Computed values

1. Fe7Ga (I4/mmm): AM05 (remark: doubtful: it includes the strain energy of another functional's geometry) formation energy -0.05 eV/atom
2. rhombohedral Al4C3, +3% [11-20] uniaxial strain: r²SCAN energy relative to the unstrained cell 9.101 meV/atom, uniaxial stress, positive in tension 8.410 GPa
3. Sn3S2Se4 (P3m1), -0.5% [0001] uniaxial strain: SevenNet-l3i5+D3(BJ) (machine-learned potential) (remark: without LO-TO splitting) highest zone-center phonon 298 cm-1
4. BaHfPb2O6 (P4mm): HSE volume 14.9 Å³/atom
5. ordered GaP0.5As0.5 (Pmc2_1): B3PW91 theoretical smallest direct gap 2.141 eV [experimental value: GaP0.5As0.5 (alloy, F-43m): smallest direct gap = 2.04 eV (polycrystal, 1e+17 carriers per cm³, 300 K, electroreflectance)]
6. Nb3Au2 (I4/mmm), -2.4% biaxial strain parallel to (001): LDA density of states within about 0.2 eV of the Fermi level 0.708 states/eV per atom, energy relative to the unstrained cell 19.01 meV/atom, mean in-plane stress, positive in tension -7.279 GPa
7. Ba2Cu3S5 (Cmmm): r²SCAN lowest optical phonon at the zone centre (negative if imaginary) 33.05 cm⁻¹
8. ZrAgGa2 (P4/mmm): PET-OMAD-S (machine-learned potential) volume 17.1 Å³/atom
9. NiIn4 (Pm-3m): PET-OMat-S (machine-learned potential) lowest optical phonon at the zone centre (negative if imaginary) 32.62 cm⁻¹
10. TiCu2 (Cmcm): PBEsol+SOC (remark: doubtful: it includes the strain energy of another functional's geometry) energy relative to the P6/mmm structure 5.64 meV/atom
11. Sc2Se3 (C2/c): evGW0@r2SCAN theoretical smallest direct gap 2.226 eV [experimental value: Sc2Se3 (Fddd): band gap = 2.13 eV]
12. AgAlS2 (P-4m2): HSE theoretical band gap 2.72 eV [experimental value: AgAlS2 (chalcopyrite, I-42d): band gap = 3.13 eV]
13. luzonite-type In0.25Ga0.75N, +1% [110] uniaxial strain: HSE theoretical smallest direct gap 2.092 eV [experimental value: In0.25Ga0.75N (alloy, P63mc): band gap = 2.55 eV (film, 105 nm, 295 K, optical transmission)]
14. YMoO3 (Pnma), -1.2% uniaxial strain along [001]: HSE (remark: not the ground state) magnetic moment 0.60 μB/atom
15. KTaF6 (P4_2/mcm), same cell size and shape as AgTaF6: HISS+SOC theoretical smallest direct gap 9.661 eV
16. CaOsO4 (I4_1/a): r2SCAN+rVV10 hole mass (harmonic mean over directions) 4.981 m_e, largest spin moment on one atom 0.807 μB
17. half-Heusler YNiSb, -3.6% biaxial strain parallel to (001): GGA-PBEsol lowest optical phonon at the zone centre (negative if imaginary) 168.9 cm⁻¹, mean lattice thermal conductivity at 300 K 12.30 W/(m K), lattice thermal conductivity across the c axis at 300 K 13.29 W/(m K), lattice thermal conductivity along the c axis at 300 K 10.33 W/(m K), mean lattice thermal conductivity at 300 K with a single isotope of each element 12.62 W/(m K) [experimental value: unstrained YNiSb (F-43m): thermal conductivity = 2.3 W/(m K) (300 K, lattice part)]
18. Mg3Zr2 (R-3m): LDA lowest optical phonon at the zone centre (negative if imaginary) 57.47 cm⁻¹
19. MoPt (Amm2): LDA (remark: doubtful: it includes the strain energy of another functional's geometry) formation energy -0.29 eV/atom
20. W3Te2S4 (P1): rev-vdW-DF2 (remark: doubtful: it includes the strain energy of another functional's geometry) energy of mixing from WS2 and WTe2 in the R3m structure 10.81 meV/atom
21. BeZn7S5Se3 (P3m1): GGA-PBEsol (remark: without LO-TO splitting) highest zone-center phonon 588 cm-1
22. Y2ZrZn (P4mm): GGA-PBEsol elastic Debye temperature 263.2 K
23. Ca2Mg4Pd3Pt (Amm2): r²SCAN formation energy -0.64 eV/atom
24. IrAgCu3 (Cm): HSE (remark: without LO-TO splitting) highest zone-center phonon 231 cm-1
25. CoGa2Se4 (I-42m), -0.75% biaxial strain in the (001) plane: HSE lattice constant a 5.425 Å, lattice constant c 11.44 Å, density 5.073 g/cm³, mean distance to the nearest neighbour 2.428 Å, shortest distance from Se to its first shell of neighbours 2.425 Å, longest distance from Se to its first shell of neighbours 2.446 Å
26. ordered AlP0.5As0.5 (R-3m), (0001) biaxial strain, ε_∥ = +2.4%, ε_⊥ = 0: GGA-PBEsol lowest optical phonon at the zone centre (negative if imaginary) 70.39 cm⁻¹
27. Sn4Zn2SeTe5 (P3m1): LDA (remark: doubtful: it includes the strain energy of another functional's geometry) formation energy -0.23 eV/atom
28. B2 MnPd (Pm-3m), strained +5.4% in shear between [110] and [001]: GGA-PBEsol (remark: not the ground state; without LO-TO splitting) highest zone-center phonon 234 cm-1
29. Zn3Cd2S2Te3 (Cm): GGA-PBEsol formation energy -0.50 eV/atom
30. B2 PdIn, [111] axis strained by +2.25%, remaining dimensions unchanged: SOGGA (remark: without LO-TO splitting) highest zone-center phonon 149 cm-1
31. Ru2Si3 (I4/mmm), same cell size and shape as Ru2Al3: LDA density of states within about 0.2 eV of the Fermi level 0.878 states/eV per atom
32. GaAlNAs (P3m1): r2SCAN+rVV10 density of states within about 0.2 eV of the Fermi level 0.064 states/eV per atom